Calculated properties

Within PBE, BiYCaBaO<sub>6</sub> in F-43m is found to have a computed smallest direct gap of 2.229 eV.
Within PBEsol, Zn<sub>3</sub>SSe<sub>2</sub> in I-4m2 is found to have a density of 5.015 g/cm³, a mean distance to the nearest neighbour of 2.387 Å, a lattice constant a of 3.923 Å, a lattice constant c of 16.61 Å and a mean distance from the Zn site to its 4 nearest neighbours of 2.402 Å.
AlGa<sub>2</sub>N<sub>3</sub> in P3m1 (P3m1 ordering, 17% unlike pairs) was studied in SCAN (remark: doubtful: it includes the strain energy of another functional's geometry), where its formation energy equals -0.91 eV per atom.
In the lab, InP (P63mc) shows a band gap of 1.42 eV (nanostructure, 300 K, photoluminescence). Within PBE0, wurtzite indium phosphide (+3% [0001] uniaxial strain) is found to have a computed band gap of 1.70 eV.
Within PBEsol, GaSc<sub>3</sub>O<sub>6</sub> in R3 (-3% (11-20) biaxial strain) is found to have a volume of 10.7 Å³ per atom.
Cd<sub>2</sub>SO in P4/mmm (-0.5% (110) biaxial strain) was studied in PET-OMat-S (machine-learned potential), where its energy relative to the unstrained cell equals 0.408 meV/atom and its mean in-plane stress, positive in tension equals -0.748 GPa.
ordered BaZr<sub>0.5</sub>Ti<sub>0.5</sub>O<sub>3</sub> in P4/mmm (initial space group P4mm) was studied in rigid-ion Morse (force field), where its energy relative to the P4/mmm structure equals 0.00 meV/atom.
Measurements on GeO2 (P42/mnm) find an electronic permittivity of 4.4 (along c) and a refractive index of 2.016 (crystalline, 6-coordinated Ge, at 589 nm, mean over crystal directions if anisotropic). tetragonal germanium dioxide was studied in LDA, where its lowest optical phonon at the zone centre (negative if imaginary) equals 154.0 cm⁻¹, its mean electronic relative permittivity equals 4.272 and its long-wavelength refractive index (mean over directions) equals 2.067.
Within MACE-MPA-0+D3(BJ) (machine-learned potential), phosphorus triiodide (PI<sub>3</sub>) in R-3 (remark: doubtful: it relaxed to a cell whose proportions differ from the given one's by over 8%) is found to have a volume of 33.1 Å³ per atom.
Within revPBE, B2 AlSc in Pm-3m (+1.2% (001) biaxial strain) is found to have a density of states within about 0.2 eV of the Fermi level of 0.406 states/eV per atom and a mean Fermi velocity of 4.527 10⁵ m/s.
TaVO5 in Pm (at 20 GPa) was studied in HSEsol, where its computed band gap equals 2.42 eV.
CGeSi<sub>14</sub> in P-42m was studied in PBE, where its elastic constant C44 equals 78.70 GPa.
Within PET-OMat-S (machine-learned potential), ordered ZnSe<sub>0.5</sub>Te<sub>0.5</sub> in P3m1 (-0.75% (11-20) biaxial strain) is found to have an energy relative to the unstrained cell of 0.827 meV/atom and a mean in-plane stress, positive in tension of -0.668 GPa.
Within PBEsol, CaC2-III in C2/m is found to have a shortest distance from Ca to another atom of 2.541 Å.
Al<sub>2</sub>InBN<sub>4</sub> in P3m1 was studied in PBE, where its computed band gap equals 1.08 eV.
PdCo2Ni in P21/m was studied in vdW-DF, where its magnetic moment equals 1.08 μB per atom.
Within SevenNet-l3i5 (machine-learned potential), Zn<sub>7</sub>S<sub>3</sub>Se<sub>2</sub>Te<sub>2</sub> in Imm2 (remark: without LO-TO splitting) is found to have a highest zone-center phonon of 292 cm⁻¹.
As measured, ZrO2 (monoclinic, P21/c) has a highest zone-centre phonon of 757 cm⁻¹ (highest Raman-active mode, Raman spectroscopy). Within rigid-ion Morse (force field), anatase-type zirconia (remark: without LO-TO splitting) is found to have a highest zone-center phonon of 885 cm⁻¹.
Within PET-OMAD-S (machine-learned potential), B1-molybdenum mononitride (remark: doubtful: it includes the strain energy of another functional's geometry) is found to have an energy relative to the P63/mmc structure of 384.6 meV/atom.
Within SevenNet-l3i5 (machine-learned potential), ReW<sub>3</sub>O<sub>12</sub> in P4/mmm is found to have a lowest optical phonon at the zone centre (negative if imaginary) of -43.08 cm⁻¹.
In2AlN3 in P3m1 was studied in PBE, where its density equals 5.825 g/cm³, its mean distance to the nearest neighbour equals 2.034 Å, its lattice constant a equals 3.411 Å, its lattice constant c equals 16.90 Å and its mean distance from the N site to its 4 nearest neighbours equals 2.100 Å.
Experimentally, K3Sb (hexagonal, P63/mmc) has a band gap of 1.1 eV (n-type photocathode). potassium antimonide (K<sub>3</sub>Sb) in P6<sub>3</sub>/mmc (+2% (0001) biaxial strain) was studied in GW (G0W0@PBE), where its computed smallest direct gap equals 0.723 eV.
Within PBEsol, Au<sub>5</sub>Sb in R32 (remark: without LO-TO splitting) is found to have a highest zone-center phonon of 146 cm⁻¹.
Fe<sub>4</sub>Mn<sub>3</sub>LuO<sub>12</sub> in Immm was studied in r2SCAN, where its computed gap between filled and empty bands at the mesh's k-points, which can be wider than the band gap (0 if under 0.1 eV) equals 0.26 eV.
Within vdW-DF-C09, NbTaO<sub>5</sub> in Pm is found to have a formation energy of -2.92 eV per atom.
TiWRe<sub>2</sub>Te<sub>8</sub> in Pm (under 1.5 GPa pressure) was studied in PBE+D3(BJ), where its longest distance from W to its first shell of neighbours equals 2.884 Å and its change in volume equals -2.746 %.
Within PBE, Cs2Al2SO3 in R-3m is found to have a volume of 20.9 Å³ per atom.
Within PBEsol, AlCdS<sub>2</sub>Cl in P2/m is found to have a computed band gap of 1.17 eV.
In experiments on SnSe (Pnma), the formation enthalpy is -88.7 kJ/mol, or -0.46 eV/atom (298.15 K). Within SevenNet-0 (machine-learned potential), rock-salt tin selenide in Fm-3m (remark: doubtful: it includes the strain energy of another functional's geometry) is found to have a formation energy of -0.44 eV per atom.
Within SevenNet-l3i5 (machine-learned potential), Ni<sub>3</sub>Zr in Pm-3m is found to have a shear modulus (Hill average) of 60.73 GPa, a Young's modulus (Hill average) of 165.0 GPa, an elastic constant C11 of 260.3 GPa, an elastic constant C12 of 160.9 GPa, an elastic constant C44 of 69.48 GPa and a Poisson's ratio (Hill average) of 0.358.
Experiment gives unstrained SnCs2Br3I3 (cubic, Fm-3m) a band gap of 1.43 eV. Within HSE06@PBE, SnCs<sub>2</sub>Br<sub>3</sub>I<sub>3</sub> in R3m (+1% (11-20) biaxial strain) is found to have a computed band gap of 1.42 eV.
Within MACE-MPA-0 (machine-learned potential), ordered CdSe<sub>0.25</sub>Te<sub>0.75</sub> in P-4m2 (at the lattice parameters of Hg<sub>4</sub>SeTe<sub>3</sub>) is found to have a shear modulus (Hill average) of 12.26 GPa, a Young's modulus (Hill average) of 32.65 GPa, an elastic constant C11 of 52.54 GPa, an elastic constant C12 of 16.22 GPa, an elastic constant C13 of 27.50 GPa and an elastic constant C33 of 42.90 GPa.